Computed values

[hybrid DFT (HSE06)] Pb2AlNbO6 [#123], fluorine on the oxygen site (next to 2 Al), 16.7% F (remark: doubtful: the moment doesn't fit the electron count, so bands are partly filled on this k-mesh): calculated width of the largest electronic gap close to E_F = 2.323 eV, calculated highest occupied to lowest unoccupied eigenvalue gap = 0.000 eV, total spin moment per cell = 0.749 μ_B, largest atomic spin magnetic moment = 0.614 μ_B
[PET-OMAD-S (machine-learned potential)] zinc-blende ZnS [#216]: V/N = 19.2 Å3/atom [observed: volume 20.51 Å³/atom (diffraction)]
[DFT (PBEsol)] bronze-phase TiO2(100), 17.5 Å film: mean distance to the closest neighbouring atom = 1.843 angstrom, film thickness (nucleus to nucleus) = 15.92 angstrom, minimum interatomic distance = 1.731 angstrom
[DFT (r2SCAN)] Ti2Pt2GeSi [R3m], (11-20) surface, 8.3 Å film: surface energy = 2.19 J/m2